Computed values

r²SCAN gives Y substituting for Sr (site 1 of 2) in α-SrSiO3 (C2/c) (1 in 6) a theoretical largest energy gap near the Fermi level of 5.178 eV and a theoretical electronic gap between occupied and empty levels of 0.000 eV.
HISS predicts that huntite-type Fe₃LaB₄O₁₂ (remark: not the ground state) has a theoretical largest energy gap near the Fermi level of 4.611 eV, a theoretical electronic gap between occupied and empty levels of 4.611 eV and a largest single-site spin moment (m_max) of 4.266 μ_B.
HSE gives ZrSrAs₂O₈ (C2/m) a theoretical largest energy gap near the Fermi level of 5.468 eV and a theoretical electronic gap between occupied and empty levels of 5.468 eV.
HISS gives a neutral Ga-on-Al antisite (site 1 of 3) in GaAlO3 (Cm) (30-atom cell) a theoretical largest energy gap near the Fermi level of 5.822 eV and a theoretical electronic gap between occupied and empty levels of 5.822 eV. As measured, GaAlO3 (alloy, R-3c) has a band gap of 6.45 eV (film, XPS energy-loss onset).
HSE gives Cu4Zn2Sn2CSe7 (Cm) (middle pair) a theoretical largest energy gap near the Fermi level of 0.335 eV and a theoretical electronic gap between occupied and empty levels of 0.000 eV.
HSE gives In3Ga5As8 (R3m) a theoretical largest energy gap near the Fermi level of 0.613 eV and a theoretical electronic gap between occupied and empty levels of 0.613 eV.
DD-r²SCANH gives antifluorite Rb2O (Fm-3m) a theoretical largest energy gap near the Fermi level of 4.005 eV and a theoretical electronic gap between occupied and empty levels of 4.005 eV.
HISS predicts that a freestanding sheet of manganese disulfide has a theoretical largest energy gap near the Fermi level of 0.688 eV, a theoretical electronic gap between occupied and empty levels of 0.688 eV and a largest single-site spin moment (m_max) of 3.545 μ_B.
r²SCAN gives AlIn₆P₇ (C2) a theoretical largest energy gap near the Fermi level of 1.380 eV and a theoretical electronic gap between occupied and empty levels of 1.380 eV.
r²SCAN0 predicts that chromium oxide trifluoride (P4₁) has a theoretical largest energy gap near the Fermi level of 5.196 eV, a theoretical electronic gap between occupied and empty levels of 5.196 eV and a largest single-site spin moment (m_max) of 1.172 μ_B.
DD-r²SCANH gives the neutral Clᵢ defect in YLi₂RbCl₆ (R3̄) (40-atom host supercell) (remark: doubtful) a theoretical largest energy gap near the Fermi level of 4.928 eV.
HSE06+D3 gives the neutral Se_Sn defect (site 3 of 3) in Sn₃ZrS₅Se₃ (P3m1) (36-atom host supercell) a theoretical largest energy gap near the Fermi level of 1.566 eV and a theoretical electronic gap between occupied and empty levels of 1.566 eV.
HSE gives the neutral Bi_Ta defect in rhombohedral TaBiBa₂O₆ (40-atom host supercell) (remark: doubtful) a theoretical largest energy gap near the Fermi level of 0.865 eV. When TaBiBa2O6 (R-3) is measured, the band gap is 3.2 eV (film, 40 nm, optical absorption).
r²SCAN+D3(BJ) predicts that the O_N defect (site 1 of 9) in BiN₉ (P1̄) (on 1 of 36 sublattice sites) has a theoretical largest energy gap near the Fermi level of 2.126 eV and a theoretical electronic gap between occupied and empty levels of 0.000 eV.
HSE predicts that Zr substituting for La in LiLa2FeO6 (R-3) (1 in 8) (remark: not the ground state; doubtful) has a theoretical largest energy gap near the Fermi level of 2.042 eV.
BLYP gives the Zr_In defect in pyrochlore indium germanate (on 1 of 8 sublattice sites) a theoretical largest energy gap near the Fermi level of 1.712 eV and a theoretical electronic gap between occupied and empty levels of 0.000 eV. Experimentally, undoped In2Ge2O7 (C2/m) has a band gap of 4.43 eV.
SOGGA11-X predicts that the neutral V_O defect (next to 3 Al and 1 Cu) in Al₄InCuO₈ (F4̄3m) (28-atom host supercell) has a theoretical largest energy gap near the Fermi level of 4.208 eV and a theoretical electronic gap between occupied and empty levels of 4.208 eV.
HSE predicts that GeSiN₂O (Pc) has a theoretical largest energy gap near the Fermi level of 4.779 eV and a theoretical electronic gap between occupied and empty levels of 4.779 eV.
HISS predicts that low-temperature orthorhombic NiLa₂O₄ has a theoretical largest energy gap near the Fermi level of 2.788 eV, a theoretical electronic gap between occupied and empty levels of 2.788 eV and a largest single-site spin moment (m_max) of 1.745 μ_B. As measured, it has a band gap of 4.0 eV (charge-transfer gap from optical and X-ray absorption spectra) and an ordered moment of 1.7 μB (for Ni, roughly, by neutron diffraction).
HSE gives the Ge_Pb defect in a sheet of PbFAt (on 1 of 8 sublattice sites) a theoretical largest energy gap near the Fermi level of 2.232 eV and a theoretical electronic gap between occupied and empty levels of 2.232 eV.
MN15 gives the As_Te defect (next to 3 Ba, 2 Ca and 1 Sr) in ordered Ba₀.₅Sr₀.₂₅Ca₀.₂₅Te (P2/m) (12.5% As doping) (remark: doubtful) a theoretical largest energy gap near the Fermi level of 2.350 eV.
HSE gives the Ca_Mg defect (site 2 of 2) in WZnMg₂O₆ (R3) (on 1 of 8 sublattice sites) a theoretical largest energy gap near the Fermi level of 4.517 eV and a theoretical electronic gap between occupied and empty levels of 4.517 eV.
HSE gives the neutral V_Zn defect (site 3 of 3) in Zn₃HgMg₂S₆ (Cm) (36-atom host supercell) a theoretical largest energy gap near the Fermi level of 2.266 eV and a theoretical electronic gap between occupied and empty levels of 2.266 eV.
HSE gives monoclinic lanthanum niobate a theoretical largest energy gap near the Fermi level of 5.264 eV and a theoretical electronic gap between occupied and empty levels of 5.264 eV. As measured, it has a band gap of 4.35 eV (monoclinic fergusonite, powder, UV-vis diffuse reflectance).